First-principles data

Cl6 Na2 Pt1 (space group Fm-3m, no. 225) was studied in r²SCAN+rVV10, where its formation energy per atom equals -1.3 eV per atom. Measurements on Cl6 Na2 Pt1 (phase not stated) find a formation enthalpy of -273.6 kcal/mol (298 K). ordered ThAuIn$_{0.5}$Al$_{0.5}$ (space group P$\bar{4}$m2) was studied in PBEsol, fully quasi-harmonic, where its mean linear thermal expansion coefficient at 300 K (full QHA, PBEsol) equals 8.8 ppm/K. NbSBr (space group R3m) was studied in HSE, where its computed E$_{g}$^dir equals 1.19 eV. Within r²SCAN, Li$_{17}$Sn$_{2}$Ge (space group R$\bar{3}$m) is found to have a compression modulus of 22 GPa. Within GGA-PBE, BaHo$_{2}$PdO$_{5}$ (space group P4/mbm) (remark: 4f moments left out) is found to have a total magnetic moment per atom of 0.0 μB per atom. Within r²SCAN+U, AgVSiO$_{5}$ (space group Imm2) is found to have a total magnetic moment per atom of 0.0 μB per atom. Within r²SCAN+D4, GeSb3AsTe4 (space group P3m1) is found to have a mass density of 6.41 g/cm³ and a density of states at the Fermi energy of 0.01 per eV per atom. Within r²SCAN+rVV10, LiSr$_{2}$Mg$_{2}$N$_{3}$ (space group P6$_{3}$/mmc) is found to have a total magnetic moment per atom of 0.0 μB per atom. Within r²SCAN, Sr$_{3}$InO (space group Pm$\bar{3}$m) (treated as non-magnetic) is found to have a compression modulus of 43 GPa. Within rev-vdW-DF2, Sn$_{2}$SF$_{2}$ (space group Imm2) is found to have a total magnetic moment per atom of 0.0 μB per atom. Lu$_{3}$GaO$_{6}$ (space group Cmc2$_{1}$) was studied in LDA (remark: without LO-TO splitting), where its highest phonon wavenumber at q = 0 (without LO–TO splitting) equals 685 cm^-1. Within r²SCAN, YRu$_{3}$B$_{2}$ (space group P6/mmm) (treated as non-magnetic) is found to have a mean atomic volume of 13 Å³ per atom. As measured, YRu3B2 (P6/mmm) has a volume of 13.13 Å³/atom (diffraction).